rhombohedral NaLiTaNbSe₆ [R3, No. 146] | MACE-MPA-0+D3(BJ) (machine-learned potential) | lowest q = 0 optical phonon frequency ν_opt (minus sign if imaginary): 29.36 cm-1
γ-CuI [F4̄3m, No. 216], -1.5% isotropic strain within the (111) plane | DFT (PBEsol) | lowest q = 0 optical phonon frequency ν_opt (minus sign if imaginary): 151.2 cm-1
tetragonal HfTiZr₂O₈ [I4̄2m, No. 121] | DFT (PBE) | lowest q = 0 optical phonon frequency ν_opt (minus sign if imaginary): 98.61 cm-1 | orientationally averaged electronic relative permittivity εr,∞: 5.587 | long-wavelength refractive index n∞ averaged over polarisation directions: 2.364 | refractive index difference ne − no: -0.166
anatase TiO₂ [I4₁/amd, No. 141], +2% isotropic strain within the (001) plane | Buckingham (force field) | lowest q = 0 optical phonon frequency ν_opt (minus sign if imaginary): 228.2 cm-1
antifluorite Mg₂Sn | DFT (PBE) | lowest q = 0 optical phonon frequency ν_opt (minus sign if imaginary): 183.7 cm-1
trigonal ordered ZnSe₀.₅Te₀.₅ [P3m1, No. 156], (112̄0) biaxial strain, ε∥ = +1.5%, ε⊥ = 0 | Stillinger-Weber (force field) | lowest q = 0 optical phonon frequency ν_opt (minus sign if imaginary): 75.42 cm-1
wurtzite AlP, -1% isotropic strain within the (0001) plane | MACE-MPA-0 (machine-learned potential) | lowest q = 0 optical phonon frequency ν_opt (minus sign if imaginary): 107.8 cm-1
rhombohedral ZrGeSi₄N₈ [R3m, No. 160] | GFN1-xTB (tight binding) | lowest q = 0 optical phonon frequency ν_opt (minus sign if imaginary): 157.2 cm-1
tetragonal SrC₂ [I4/mmm, No. 139], ε = +3% along [110], all other strain components zero | DFT (r2SCAN) | lowest q = 0 optical phonon frequency ν_opt (minus sign if imaginary): 153.0 cm-1
rhombohedral AgBiAsI [R3m, No. 160] | r2SCAN+D4 | lowest q = 0 optical phonon frequency ν_opt (minus sign if imaginary): 40.96 cm-1
orthorhombic tridymite (SiO₂) [C222₁, No. 20] | non-SCC DFTB (tight binding) | lowest q = 0 optical phonon frequency ν_opt (minus sign if imaginary): 57.31 cm-1
L12 ScPd₃ | PET-OMat-S (machine-learned potential) | lowest q = 0 optical phonon frequency ν_opt (minus sign if imaginary): 127.0 cm-1
tetragonal Sr₅Ag₄Al [P4/mmm, No. 123] | SevenNet-l3i5 (machine-learned potential) | lowest q = 0 optical phonon frequency ν_opt (minus sign if imaginary): 26.35 cm-1
monoclinic Ti₂SnMoS₈ [C2/m, No. 12] | GFN1-xTB (tight binding) | lowest q = 0 optical phonon frequency ν_opt (minus sign if imaginary): -81.04 cm-1
CsCl-type AgF, (001) biaxial strain, ε∥ = +2%, ε⊥ = 0 | PET-OMat-S (machine-learned potential) | lowest q = 0 optical phonon frequency ν_opt (minus sign if imaginary): 89.76 cm-1
Te-I, P = 1 GPa | DFT (LDA) | lowest q = 0 optical phonon frequency ν_opt (minus sign if imaginary): 79.51 cm-1
orthorhombic Hf₂ZrSnO₈ [Pmm2, No. 25] | MACE-MPA-0 (machine-learned potential) | lowest q = 0 optical phonon frequency ν_opt (minus sign if imaginary): -84.29 cm-1
monoclinic LaTaO₄ [P2/c, No. 13], ε_[001] = -1%, uniaxial | DFT (PBEsol) | lowest q = 0 optical phonon frequency ν_opt (minus sign if imaginary): 102.5 cm-1
tetragonal LaTeCl [P4/nmm, No. 129], ε_[110] = -2.4%, uniaxial | PET-OMat-S (machine-learned potential) | lowest q = 0 optical phonon frequency ν_opt (minus sign if imaginary): 56.90 cm-1
ceria (CeO₂) [Fm3̄m, No. 225], -0.5% isotropic strain within the (001) plane | DFT (PBEsol) | lowest q = 0 optical phonon frequency ν_opt (minus sign if imaginary): 285.2 cm-1 | orientationally averaged electronic relative permittivity εr,∞: 7.792 | long-wavelength refractive index n∞ averaged over polarisation directions: 2.791 | refractive index difference ne − no: 0.011 [measured: unstrained CeO2 (cubic, Fm-3m): refractive index 2.2 (at 5000 nm); unstrained CeO2 (fluorite, Fm-3m): electronic permittivity 5.31]
C15 Laves phase BaPd2 [Fd-3m] | DFT (PBE) | lowest q = 0 optical phonon frequency ν_opt (minus sign if imaginary): 83.48 cm-1
rhombohedral LiBiCl₆ [R3̄, No. 148], ε = +2% along [0001], all other strain components zero | DFT (PBEsol) | lowest q = 0 optical phonon frequency ν_opt (minus sign if imaginary): 66.56 cm-1
BP [P-6m2], +2% biaxial strain in the (0001) plane | rev-vdW-DF2 | lowest q = 0 optical phonon frequency ν_opt (minus sign if imaginary): 40.44 cm-1
orthorhombic CsHClF [Ima2, No. 46], -1% isotropic strain within the (010) plane | DFT (PBEsol) | lowest q = 0 optical phonon frequency ν_opt (minus sign if imaginary): 37.03 cm-1 | orientationally averaged electronic relative permittivity εr,∞: 2.390 | long-wavelength refractive index n∞ averaged over polarisation directions: 1.546
triclinic ZrSn₂Si₃O₁₂ [P1, No. 1] | SevenNet-l3i5+D3(BJ) (machine-learned potential) | lowest q = 0 optical phonon frequency ν_opt (minus sign if imaginary): 42.09 cm-1
antiperovskite Sc₃AlC, lattice fixed to that of Sc₃GaC | PET-MAD-S 1.6 (machine-learned potential) | lowest q = 0 optical phonon frequency ν_opt (minus sign if imaginary): 208.3 cm-1
trigonal InGaAlAs₃ [P3m1, No. 156], ε_[112̄0] = -0.75%, uniaxial | DFT (PBE) | lowest q = 0 optical phonon frequency ν_opt (minus sign if imaginary): 43.56 cm-1
tetragonal Pb₂ZrTiO₆ [P4mm, No. 99] | DFT (PBEsol) | lowest q = 0 optical phonon frequency ν_opt (minus sign if imaginary): -32.95 cm-1 | orientationally averaged electronic relative permittivity εr,∞: 6.736 | long-wavelength refractive index n∞ averaged over polarisation directions: 2.595 | refractive index difference ne − no: -0.082 [measured: PbZr0.5Ti0.5O3 (alloy, P4mm): refractive index 2.54 (film, ellipsometry at 633 nm); PbZr0.5Ti0.5O3 (perovskite, P4mm): electronic permittivity 5.64 (film, spectroscopic ellipsometry)]
Ta3Ag [Pm-3m] | DFT (PBEsol) | lowest q = 0 optical phonon frequency ν_opt (minus sign if imaginary): 120.6 cm-1
tetragonal Cu₂CdTiS₄ [I4̄2m, No. 121], -0.75% isotropic strain within the (110) plane | DFT (PBEsol) | lowest q = 0 optical phonon frequency ν_opt (minus sign if imaginary): 56.38 cm-1
orthorhombic TlGaAlP₃ [Imm2, No. 44] | MACE-MPA-0 (machine-learned potential) | lowest q = 0 optical phonon frequency ν_opt (minus sign if imaginary): 57.88 cm-1
cubic ThNi₂ [Fd3̄m, No. 227] | MACE-MPA-0 (machine-learned potential) | lowest q = 0 optical phonon frequency ν_opt (minus sign if imaginary): 58.43 cm-1